Calculated properties

monoclinic InS (indium monosulfide) [C2/m], sheet, 1 layer by PBE+D3(BJ) => cleaving energy 0.49 J/m²
orthorhombic LiMgVO4 [Cmcm], neutral antisite magnesium on the lithium sublattice, 28-atom cell by DFT-PBE => total spin magnetic moment of the cell 1 μB, largest atomic spin magnetic moment 0.713 μB
orthorhombic Li2GeO3 (lithium metagermanate) [Cmc21], (1 0 0) slab, 9.6 Å film by DFT-PBE => IP 6.15 eV
Zr2IrPdNi4Si8 [Pm] by SCAN => D(E) averaged from about 0.4 eV below to about 0.4 eV above E_F 0.314 states/eV per atom
trigonal Ge3SSeTe [P3m1], sheet, 1 layer by HSE03 => calculated energy gap 0.39 eV
rhombohedral Al2PAs [R3m], neutral vacancy on the aluminum sublattice (next to 3 As and 1 P), under +1% of biaxial strain in the (0001) plane ({111} on the underlying cubic axes), 64-atom cell, from the pure elements by SevenNet-0 (machine-learned potential) => E_f 2.64 eV
rhombohedral germanium monoselenide, neutral vacancy on the selenium sublattice, 32-atom cell, Ge-rich by DFT-PBEsol (remark: doubtful: it includes the strain energy of another functional's geometry) => E_f 1.70 eV
monoclinic TiVO4 [P21] by r2SCAN+rVV10 => magnetization M 0.17 μB/atom
orthorhombic Ni4As3Bi [Imm2], (1 0 0) slab, 3.7 Å film by DFT-PBEsol => calculated energy gap 0.00 eV
W2SSe3 [C2/m], sheet, 2 layers by optB88-vdW => average electron effective mass 0.45 m0
orthorhombic GaAlN2 [Pmn21] by DFT-PBEsol => average high-frequency dielectric constant 5.129, polarization-averaged long-wavelength refractive index 2.265 [expt.: Al0.5Ga0.5N (alloy, P63mc): electronic permittivity 4.4 (film, in the basal plane, infrared ellipsometry)]
WMoTe4, In substituting for Mo in a sheet, 1 in 6 by r2SCAN+rVV10 => D(E) averaged from about 0.4 eV below to about 0.4 eV above E_F 0.274 states/eV per atom
tetragonal Ta2NbRu3 [P4/mmm], (1 1 0) slab, 6.5 Å film by SevenNet-l3i5 (machine-learned potential) => surface energy γ 1.83 J/m²
trigonal Zn2SSe [P3m1], (11-20) slab, 3.9 Å film by DFT-PBEsol => E_vac − E_CBM 3.19 eV
monoclinic AgCd2CCl [Pm], mercury incorporated on the silver sublattice, 1 in 6 by DFT-r2SCAN (remark: doubtful) => substitution energy E_sub 0.46 eV
monoclinic In8TeSSe6 [Cm] by PBE+D3 (remark: doubtful: it includes the strain energy of another functional's geometry) => ΔE_f -0.54 eV/atom
Hf2Ti2C3N [R-3m], neutral C interstitial, 32-atom cell, from the pure elements by SevenNet-l3i5 (machine-learned potential) => E_f 3.50 eV
rhombohedral Sn4GeSeTe4 [R3m] by DFT-PBEsol => V/N 29.0 A^3/atom
orthorhombic WMoSi4 [Cmmm], (1 0 0) slab, 4.6 Å film by DFT-PBEsol => D(E) averaged from about 0.2 eV below to about 0.2 eV above E_F 0.743 states/eV per atom
rhombohedral Ce2NAs [R-3m] by DFT-r2SCAN (remark: doubtful) => D(E) averaged from about 0.2 eV below to about 0.2 eV above E_F 1.190 states/eV per atom
rhombohedral InSe (indium monoselenide) [R3m], sheet, 3 layers by PBE0@PBE => calculated energy gap 1.95 eV [expt.: InSe (gamma, layered, R3m): optical gap 1.55 eV (few layers, 4 layers, 300 K, photoluminescence)]
NiCu4 [R-3m] by MACE-MPA-0 (machine-learned potential) => min. optical phonon freq. at Γ (imag. as negative) 67.26 1/cm
trigonal La2PdPt3Ga3Al3 [P3m1] by PET-MAD-S 1.6 (machine-learned potential) => compression modulus 105 GPa
bcc tungsten, (1 1 1) slab, 4.6 Å film by DFT-PBEsol => mean nearest-neighbour distance 2.481 Å, slab thickness d between the centres of the outermost atoms 3.130 Å, min. internuclear distance 2.423 Å